Computed values

CuMnO<sub>2</sub> in C2/m, on the r2SCAN+U structure; r²SCANh; calculated direct band gap: 1.92 eV
β-Ga<sub>2</sub>Se<sub>3</sub>, on the r2SCAN structure; G₀W₀@PBE; calculated direct band gap: 2.20 eV [lab value: band gap = 1.98 eV (β, 300 K, electrical)]
Sr2PbO4-type Cd<sub>2</sub>O<sub>4</sub>Sn, on the r2SCAN structure; G₀W₀@PBE; calculated direct band gap: 1.88 eV
ClI in P2<sub>1</sub>/c; optB88-vdW; calculated direct band gap: 1.58 eV
I<sub>4</sub>Si in Pa-3; r2SCAN meta-GGA; calculated direct band gap: 3.24 eV
I<sub>2</sub>O<sub>6</sub>Pd in Pbca; PBE+D3; calculated direct band gap: 1.14 eV
demicheleite-(Br) (BiBrS), on the r2SCAN+rVV10 structure; G₀W₀@r²SCAN; calculated direct band gap: 3.02 eV [lab value: BiBrS (Pnma): smallest direct gap = 2.03 eV (film, photothermal deflection spectroscopy)]
Cl<sub>3</sub>HgTl in Pnma, on the r2SCAN+rVV10 structure; r²SCAN0; calculated direct band gap: 4.40 eV [lab value: band gap = 2.74 eV (single crystal, 292 K, optical absorption edge)]